{"compound": "B1 InN", "method": "PW91", "density of states within about 0.2 eV of the Fermi level [states/eV per atom]": 0.016}
{"compound": "MgLa4OS6", "space_group": "P63mc", "system": "neutral V_S (3-fold site), pure-element reservoirs, 24-atom supercell", "method": "DFT (PBE)", "formation energy [eV]": 4.01}
{"compound": "Cs3P2Cl9", "space_group": "P-3m1", "system": "neutral V_P, supercell of 28 atoms", "method": "DFT-LDA", "largest spin moment on one atom [μB]": 0.136}
{"compound": "CdCaSi2O6", "space_group": "C2/c", "system": "neutral V_Cd, supercell of 40 atoms", "method": "DFT (PBEsol)", "net spin moment of the cell [μB]": 2, "largest spin moment on one atom [μB]": 0.154}
{"compound": "FePbGeTaO6", "space_group": "F-43m", "method": "DFT (PBEsol)", "remark": "doubtful: it includes the strain energy of another functional's geometry", "energy of mixing from FePb2TaO6 and FeGe2TaO6 in the Fm-3m structure [meV/atom]": 32.27}
{"compound": "BiTeCl", "space_group": "P63mc", "system": "nanosheet, 2-layer stack", "method": "HSEsol", "calculated smallest direct gap [eV]": 1.675, "observed": "BiTeCl (P63mc): band gap 0.77 eV (an absorption edge that doping may raise slightly, at 5 K, by infrared transmission, on thin flakes)"}
{"compound": "(11-20) SnPbSTe surface", "space_group": "R3m", "system": "6.6 Å slab", "method": "DFT (PBE)", "ionization potential [eV]": 4.44}
{"compound": "(10-10) AlTaTiC surface", "space_group": "P-3m1", "system": "5.3 Å slab", "method": "DFT (PBE)", "calculated band gap [eV]": 0.00}
{"compound": "(010) BaPSe3 surface", "space_group": "P21/c", "system": "8.1 Å slab", "method": "hybrid DFT (HSE06)", "remark": "doubtful: the step to a band edge, which was taken from another method's bands, may not hold here", "calculated smallest direct gap [eV]": 0.366}
{"compound": "Ge2SiC3", "space_group": "Cm", "system": "(010) surface, 6.4 Å film", "method": "hybrid DFT (HSE06)", "electron affinity [eV]": 4.34}
{"compound": "FeNiB2", "system": "(010) film, about 7 Å thick (on the ordered crystal's own axes), with Mn for the outermost Fe", "method": "DFT (PBE)", "work function [eV]": 4.34}
{"compound": "frohbergite (FeTe2)", "system": "(010)-oriented surface, 6.3 Å slab", "method": "DFT (PBE)", "remark": "doubtful", "mean distance to the nearest neighbour [Å]": 2.495, "distance between the film's outermost nuclei [Å]": 5.056, "shortest distance between two atoms [Å]": 2.461}
{"compound": "NiPd", "system": "(100)-oriented slab, ~13 Å thick ({111} of the parent cubic lattice), outermost Pd replaced by Au", "method": "DFT (PBEsol)", "work function [eV]": 5.34}
{"compound": "(110) body-centered cubic Ta surface", "system": "7.0 Å slab", "method": "r2SCAN+rVV10", "work function [eV]": 4.94, "observed": "work function 4.8 eV (single crystal, (110) face, linear temperature fit extrapolated to 0 K, thermionic emission)"}
{"compound": "FeCrTe2", "space_group": "P-3m1", "method": "RPBE", "magnetic moment [μB/atom]": 1.01}
{"compound": "Hf4N3", "space_group": "R3m", "system": "neutral Hf vacancy (site 1 of 4), 28-atom cell, Hf-rich", "method": "DFT (PBEsol)", "formation energy [eV]": 3.47}
{"compound": "CuInSe2", "space_group": "Pmn21", "system": "(100) surface, 6.2 Å film", "method": "PBE+D3", "remark": "doubtful: it includes the strain energy of another functional's geometry", "surface energy [J/m2]": 0.58}
{"compound": "gamma-InSe", "space_group": "R3m", "system": "neutral In-on-Se antisite (site 2 of 2), 28-atom cell", "method": "PBE+D3", "calculated widest gap near the Fermi level [eV]": 0.264, "calculated gap between filled and empty levels [eV]": 0.000, "observed": "undoped InSe (rhombohedral, R3m): band gap 1.32 eV (indirect)"}
{"compound": "alpha-PbF2", "space_group": "Pnma", "system": "(010) surface, 3.9 Å film", "method": "DFT (PBE)", "ionization potential [eV]": 7.02}
{"compound": "α-quartz GeO2", "method": "DFT (PBEsol)", "volume [Å³/atom]": 13.6, "observed": "volume 13.53 Å³/atom (diffraction)"}
{"compound": "Y2PF3", "space_group": "Cmmm", "system": "Si_P, on 1 of 4 sublattice sites", "method": "vdW-DF-C09", "remark": "doubtful: it includes the strain energy of another functional's geometry", "substitution energy [eV]": 2.47}
{"compound": "(11-20) Al2InSrSb surface", "space_group": "P3m1", "system": "9.0 Å slab", "method": "DFT (PBE)", "remark": "doubtful", "density of states within about 0.2 eV of the Fermi level [states/eV per atom]": 0.309}
{"compound": "In3Ga2P3As2", "space_group": "R3m", "system": "(11-20) surface, 8.2 Å film", "method": "PBE+D3(BJ)", "electron affinity [eV]": 3.90}
{"compound": "WO2", "space_group": "P63/mmc", "system": "neutral W_i, supercell of 24 atoms", "method": "rev-vdW-DF2", "largest shift of a host atom [Å]": 0.853}
{"compound": "Ni6AuCu2Sn3", "space_group": "P-3m1", "system": "(10-10) surface, 10.9 Å film", "method": "DFT (PBEsol)", "density of states within about 0.2 eV of the Fermi level [states/eV per atom]": 0.624}
{"compound": "SbAsO5", "space_group": "C2/c", "method": "DFT-LDA", "remark": "doubtful: it includes the strain energy of another functional's geometry", "formation energy [eV/atom]": -1.55}
{"compound": "(100) WTaN2 surface", "space_group": "Imm2", "system": "4.4 Å slab", "method": "DFT (PBE)", "work function [eV]": 4.20}
{"compound": "FeSbS", "space_group": "P21/c", "method": "hybrid DFT (HSE06)", "calculated smallest direct gap [eV]": 1.725}
{"compound": "CsRbCu2Hf2N4", "space_group": "I-42m", "method": "PBE+U", "hole mass (harmonic mean over directions) [m_e]": 1.334, "energy of mixing from RbCuHfN2 and CsCuHfN2 in the P-4m2 structure [meV/atom]": 1.775}
{"compound": "Zn4S2SeTe", "space_group": "Pm", "system": "neutral V_Zn (site 2 of 4), supercell of 32 atoms", "method": "DFT-LDA", "net spin moment of the cell [μB]": 0.002, "largest spin moment on one atom [μB]": 0.001}
{"compound": "Al3GaN3P", "space_group": "P3m1", "method": "MACE-MPA-0 (machine-learned potential)", "lowest optical phonon at the zone centre (negative if imaginary) [cm⁻¹]": 89.24}
{"compound": "Cd2SSe", "space_group": "P3m1", "system": "Ga substituting for Cd (next to 1 S and 3 Se), 25% Ga", "method": "DFT (PBEsol)", "lattice constant a [Å]": 4.276, "lattice constant c [Å]": 13.09, "mean distance from the doped site to its 4 nearest neighbours [Å]": 2.495}